{"compound": "α-quartz SiO2", "method": "PET-OMAD-S+D3(BJ) (machine-learned potential)", "mean atomic volume [Å3/atom]": 12.3, "measured": "volume = 12.55 Å³/atom (diffraction)"}
{"compound": "trigonal InScO3", "space_group": "P3m1, No. 156", "method": "DFT-r2SCAN", "mean atomic volume [Å3/atom]": 11.8}
{"compound": "orthorhombic In2BP3", "space_group": "Imm2, No. 44", "method": "PET-OMAD-S (machine-learned potential)", "mean atomic volume [Å3/atom]": 19.8}
{"compound": "orthorhombic TaVSi4", "space_group": "F222, No. 22", "method": "DFT-PBE", "mean atomic volume [Å3/atom]": 13.9}
{"compound": "tetragonal YTaO4", "space_group": "I-4m2, No. 119", "method": "DFT-PBE", "mean atomic volume [Å3/atom]": 15.0, "measured": "YTaO4 (P2/c): volume = 12.22 Å³/atom (diffraction)"}
{"compound": "L12-ordered Fe3Pt", "method": "PET-OMat-S (machine-learned potential)", "mean atomic volume [Å3/atom]": 13.1, "measured": "volume = 14.49 Å³/atom (diffraction)"}
{"compound": "GaN", "method": "DFT-PBE", "mean atomic volume [Å3/atom]": 11.8, "measured": "volume = 11.52 Å³/atom (diffraction)"}
{"compound": "chalcopyrite InGaSb2", "method": "DFT-PBEsol", "mean atomic volume [Å3/atom]": 31.5}
{"compound": "orthorhombic CoNiIrSi6", "space_group": "Imm2, No. 44", "method": "DFT (LDA)", "mean atomic volume [Å3/atom]": 13.4}
{"compound": "AlIn3SbAs3", "space_group": "R3m", "method": "MACE-MPA-0 (machine-learned potential)", "mean atomic volume [Å3/atom]": 29.5}
{"compound": "monoclinic W2MoS5Se", "space_group": "Cm, No. 8", "method": "PET-OMat-S+D3(BJ) (machine-learned potential)", "mean atomic volume [Å3/atom]": 18.0}
{"compound": "orthorhombic LuTaO4", "space_group": "Cmmm, No. 65", "method": "MACE-MPA-0 (machine-learned potential)", "mean atomic volume [Å3/atom]": 13.0, "measured": "LuTaO4 (P2/c): volume = 11.92 Å³/atom (diffraction)"}
{"compound": "tetragonal NbGe2", "space_group": "I4/mmm, No. 139", "method": "SevenNet-0 (machine-learned potential)", "mean atomic volume [Å3/atom]": 16.9}
{"compound": "Bi4Sb4S6Te3Se3", "space_group": "Pm", "method": "SevenNet-0+D3(BJ) (machine-learned potential)", "mean atomic volume [Å3/atom]": 27.1}
{"compound": "tetragonal Ca2TiRuO6", "space_group": "P4/mmm, No. 123", "method": "DFT-PBEsol", "mean atomic volume [Å3/atom]": 11.4}
{"compound": "monoclinic In6P2As3Sb", "space_group": "Cm, No. 8", "method": "PBEsol+D3", "mean atomic volume [Å3/atom]": 28.2}
{"compound": "CsTlTiF6", "space_group": "P3m1", "method": "DFT-PBE", "mean atomic volume [Å3/atom]": 20.2}
{"compound": "hexagonal LaCl3", "method": "vdW-DF-cx", "mean atomic volume [Å3/atom]": 26.1}
{"compound": "beta-brass (CuZn)", "method": "RPBE", "mean atomic volume [Å3/atom]": 13.4, "measured": "volume = 12.77 Å³/atom (diffraction)"}
{"compound": "orthorhombic Sc3AlInN5", "space_group": "Imm2, No. 44", "method": "PET-MAD-S 1.6 (machine-learned potential)", "mean atomic volume [Å3/atom]": 11.0}
{"compound": "MnP-type NiSi", "space_group": "Pnma, No. 62", "method": "PET-OMat-S (machine-learned potential)", "mean atomic volume [Å3/atom]": 12.1, "measured": "volume = 12.10 Å³/atom (diffraction)"}
{"compound": "VZn3", "space_group": "Pm-3m", "method": "SevenNet-0 (machine-learned potential)", "mean atomic volume [Å3/atom]": 14.1, "measured": "volume = 14.24 Å³/atom (diffraction)"}
{"compound": "rhombohedral InGaNAs", "space_group": "R3m, No. 160", "method": "PET-MAD-S 1.6 (machine-learned potential)", "mean atomic volume [Å3/atom]": 19.0}
{"compound": "hexagonal ZrRuV", "space_group": "P-62m, No. 189", "method": "PET-MAD-S 1.6 (machine-learned potential)", "mean atomic volume [Å3/atom]": 16.8}
{"compound": "monoclinic Sc4In2O9", "space_group": "Cm, No. 8", "method": "DFT-PBEsol", "mean atomic volume [Å3/atom]": 11.4}
{"compound": "tetragonal Ni3Cu2", "space_group": "I4/mmm, No. 139", "method": "DFT-PBEsol", "mean atomic volume [Å3/atom]": 10.7}
{"compound": "monoclinic Sc3YAl2N6", "space_group": "C2, No. 5", "method": "DFT-PBE", "mean atomic volume [Å3/atom]": 11.3}
{"compound": "trirutile MgTa2O6", "method": "DFT-PBE", "mean atomic volume [Å3/atom]": 11.7, "measured": "volume = 11.38 Å³/atom (diffraction)"}
{"compound": "K2WBr6", "space_group": "Fm-3m", "method": "DFT-PBE", "mean atomic volume [Å3/atom]": 32.6}
{"compound": "cubic Rb2PtI6", "space_group": "Fm-3m, No. 225", "method": "PET-OMAD-S (machine-learned potential)", "mean atomic volume [Å3/atom]": 38.3, "measured": "volume = 39.20 Å³/atom (diffraction)"}
{"compound": "trigonal Co2NiSi6", "space_group": "P-3m1, No. 164", "method": "MACE-MPA-0 (machine-learned potential)", "mean atomic volume [Å3/atom]": 13.1}
{"compound": "rhombohedral ZnGePAs", "space_group": "R3m, No. 160", "method": "SevenNet-0 (machine-learned potential)", "mean atomic volume [Å3/atom]": 22.1}